Simulation summary

DFT (PBEsol) run on Zn4MnSe5 (R3m) finished: net magnetic moment μ = 0.50 μB per atom
DFT (PBEsol) run on ferroelectric orthorhombic hafnium oxide, under 10 GPa finished: calculated band gap Eg = 4.48 eV; vs experimental value: HfO2 (phase not stated) at ambient pressure: band gap = 5.68 eV (approximate value)
PET-OMAD-S (machine-learned potential) run on BaCaGa4O8 (Imm2), -1% biaxial strain in the (001) plane finished: V/N = 13.7 Å³ per atom; vs experimental value: unstrained BaCaGa4O8 (Imm2): volume = 14.01 Å³/atom (293 K, diffraction)
DFT (r2SCAN) run on hexagonal perovskite rubidium nickel chloride finished: maximum spin magnetic moment on a single atom = 1.597 μ_B; vs experimental value: ordered moment = 1.3 μB (for Ni, neutron diffraction)
DFT (PBEsol) run on La2O2Se (lanthanum oxyselenide) (P-3m1), biaxially strained by +0.5% in the (10-10) plane (remark: doubtful) finished: effective mass of electrons = 0.86 m_e
DFT (PBEsol) run on FeNiB (Fmmm), -1.5% biaxial strain in the (100) plane, other dimensions held (remark: doubtful) finished: net magnetic moment μ = 0.55 μB per atom
PET-OMat-S+D3(BJ) (machine-learned potential) run on Cu2H2OS (Pm), [010] axis strained uniaxially by -0.8% (remark: doubtful: it relaxed to a cell whose proportions differ from the given one's by over 8%) finished: strain energy per atom = 0.084 meV/atom, applied uniaxial stress (σ > 0 for tension) = -0.367 GPa
PBE0@PBE run on NaTlSb2Se4 (C2/m) finished: calculated band gap Eg = 1.10 eV
DFT (PBE) run on PtZrS2Se2, two-dimensional structure finished: unit-cell edge length a = 3.693 Å, lattice constant b = 6.050 Å, average nearest-neighbor distance = 2.492 Å, vertical distance between the top and bottom atoms = 3.314 Å, minimum first-shell distance around Zr = 2.507 Å, maximum first-shell bond length around zirconium = 2.771 Å
DFT (r2SCAN) run on HfZrVN3 (P3m1), -1.6% biaxial strain in the (0001) plane (remark: doubtful) finished: relative change in the (0001) interplanar spacing = 1.469 %
MACE-MPA-0 (machine-learned potential) run on MoTiN2 (R-3m) finished: G_Hill = 114.1 GPa, Hill Young's modulus EH = 301.1 GPa, second-order elastic constant C11 = 445.3 GPa, second-order elastic constant C12 = 195.4 GPa, second-order elastic constant C13 = 206.8 GPa, second-order elastic constant C33 = 398.3 GPa
DFT (LDA) run on MoTe2, sheet finished: lowest zone-center optical phonon frequency (negative if imaginary) = 120.2 cm^-1
DFT (PBE) run on wurtzite zinc oxide (P6_3mc) (remark: doubtful: it includes the strain energy of another functional's geometry) finished: energy difference ΔE with respect to the zincblende phase = -7.21 meV/atom
RPBE run on BiMgBaCl (P4/nmm) finished: V/N = 38.0 Å³ per atom
HSE06@PBE run on CO2 (carbon dioxide) (P6_322) finished: calculated minimum direct band gap = 8.065 eV
DFT (r2SCAN) run on TaWSe2Te2 (P-6m2) finished: density of states within about 0.2 eV of the Fermi energy = 0.495 states/eV per atom
DFT (PBEsol) run on TiHf3O8 (Cmmm) finished: V/N = 10.2 Å³ per atom
DFT (PBE) run on beta-silicon nitride, [0001] axis strained uniaxially by -0.5% (remark: without LO-TO splitting) finished: highest optical phonon frequency at Γ = 1032 cm^-1; vs experimental value: unstrained Si3N4 (P63/m): highest zone-centre phonon = 1047 cm⁻¹ (Raman)
DFT (PBEsol) run on Ca4NSbBr2 (I-4m2), at 2 GPa finished: effective mass of electrons = 0.38 m_e
DFT (LDA) run on MoW2NbSi8 (P2/m), biaxially strained by +1% in the (010) plane finished: unit-cell edge length a = 6.469 Å, lattice constant b = 3.176 Å, lattice parameter c = 8.593 Å, crystal density = 7.930 g cm⁻³, average nearest-neighbor distance = 2.613 Å, minimum first-shell distance around Mo = 2.610 Å
PBEsol+D3(BJ) run on BiCuSeCl2 (Cmcm), biaxially strained by +1.6% in the (001) plane finished: calculated band gap Eg = 0.49 eV; vs experimental value: unstrained BiCuSeCl2 (Pnma): band gap = 1.33 eV (powder, 300 K, diffuse reflectance)
DFT (LDA) run on NiO, sheet, -1.5% biaxial strain in its plane finished: net magnetic moment μ = 0.00 μB per atom
DFT (LDA) run on MoReO6 (P4/mmm), biaxially strained by -2% in the (001) plane finished: calculated band gap Eg = 0.00 eV
rev-vdW-DF2 run on MoWTe4 (Pm), biaxially strained by -1% in the (001) plane finished: calculated band gap Eg = 0.00 eV
DFT (PBE) run on MoMgPb2O6 (I4/m) finished: E_f = -1.83 eV atom⁻¹
DFT (LDA) run on Cd3SeTe2 (P3m1), P3m1-type order, 17% pairs of dissimilar atoms finished: total energy with respect to the P3m1 configuration with 33% unlike-atom pairs = -1.329 meV/atom
LDA (VWN) run on HfTe2 (P-3m1) finished: density of states within about 0.2 eV of the Fermi energy = 0.310 states/eV per atom, Fermi velocity averaged over the Fermi surface = 5.219 10⁵ m/s
AM05 run on Al2YLaO6 (P4/mmm), under 4.5 GPa finished: calculated band gap Eg = 3.11 eV
MACE-MPA-0 (machine-learned potential) run on Nb2ZrCN2 (Immm) finished: lowest zone-center optical phonon frequency (negative if imaginary) = 100.8 cm^-1
DFT (PBEsol) run on Co6NbTa (P4/mmm), biaxially strained by +1.6% in the (001) plane (remark: doubtful) finished: strain energy per atom = 7.495 meV/atom
DFT (r2SCAN) run on NaBaNbBiO6 (F-43m) finished: V/N = 14.7 Å³ per atom
GFN1-xTB (tight binding) run on ZrSi4C5 (P3m1) finished: lowest zone-center optical phonon frequency (negative if imaginary) = 52.72 cm^-1